Calculated properties

L12 Mg3Sn / MS2 (remark: doubtful) / mean carrier speed at the Fermi energy 9.836 10⁵ m/s
BiTe (R-3m) / PBE+D3(BJ) (remark: doubtful) / mean carrier speed at the Fermi energy 11.25 10⁵ m/s
Hg2AsF (P-6m2) / GGA-PBE (remark: doubtful) / mean carrier speed at the Fermi energy 6.374 10⁵ m/s
NiCoO2 (R-3m) / GGA-PBE / mean carrier speed at the Fermi energy 2.553 10⁵ m/s
rock-salt TbN, uniaxial [111] strain of +1.6% / WC / mean carrier speed at the Fermi energy 1.653 10⁵ m/s / largest atomic spin magnetic moment 6.255 μB; vs expt.: unstrained TbN (Fm-3m): ordered moment 7 μB (powder, for Tb, neutron diffraction)
TiCrSb2 (P-3m1) / AM05 / mean carrier speed at the Fermi energy 2.267 10⁵ m/s / largest atomic spin magnetic moment 2.378 μB
delta-TaN / r2SCAN meta-GGA / mean carrier speed at the Fermi energy 10.49 10⁵ m/s
ordered In0.5Ga0.5S (P4/mmm) / r2SCAN+D3(BJ) (remark: doubtful) / mean carrier speed at the Fermi energy 8.674 10⁵ m/s